Calculated properties

tetraboron carbide (space group Cm) was studied in DFT (r2SCAN), where its average volume per atom equals 7.2 Å3/atom. YScAu₂Si₂ (space group P6̄m2) was studied in DFT (r2SCAN), where its average volume per atom equals 18.9 Å3/atom. CsH₂F₃ (space group C2) was studied in DFT (r2SCAN), where its average volume per atom equals 16.8 Å3/atom. lithium strontium orthosilicate (space group P3₁21) was studied in DFT (r2SCAN), where its average volume per atom equals 11.3 Å3/atom. Within DFT (r2SCAN), NaSr₃TaO₆ (space group R3̄c) is found to have an average volume per atom of 14.6 Å3/atom. LaDyAl₂O₆ (space group R32) was studied in DFT (r2SCAN), where its average volume per atom equals 10.5 Å3/atom. K₃P₄N₆F₄(PF₆) (space group R3̄) was studied in DFT (r2SCAN), where its average volume per atom equals 13.6 Å3/atom. Bi2ScAlO6 (space group R3) was studied in hybrid DFT (HSE06), where its average volume per atom equals 12.5 Å3/atom. antiperovskite Ho₃InN was studied in DFT (r2SCAN), where its average volume per atom equals 21.6 Å3/atom. Experiment gives Ho3InN (Pm-3m) a volume of 21.59 Å³/atom (diffraction). Within r²SCAN+rVV10, NaBa2Bi3 (space group I4mm) is found to have an average volume per atom of 35.8 Å3/atom. ThAgAsO (space group P4/nmm) was studied in DFT (r2SCAN), where its average volume per atom equals 18.3 Å3/atom. Within DFT (r2SCAN), potassium magnesium orthovanadate (space group Cmcm) is found to have an average volume per atom of 13.3 Å3/atom. Na₁₀Be₄Si₄O₁₇ (space group P4̄3m) was studied in DFT (r2SCAN), where its average volume per atom equals 10.9 Å3/atom. KSnH₃ (space group Cm) was studied in r²SCAN+rVV10, where its average volume per atom equals 19.7 Å3/atom. Within DFT (r2SCAN), RaPd₃Ga₂ (space group P6/mmm) is found to have an average volume per atom of 19.8 Å3/atom. Within DFT (r2SCAN), La₅YF₁₈ (space group C2) is found to have an average volume per atom of 13.3 Å3/atom.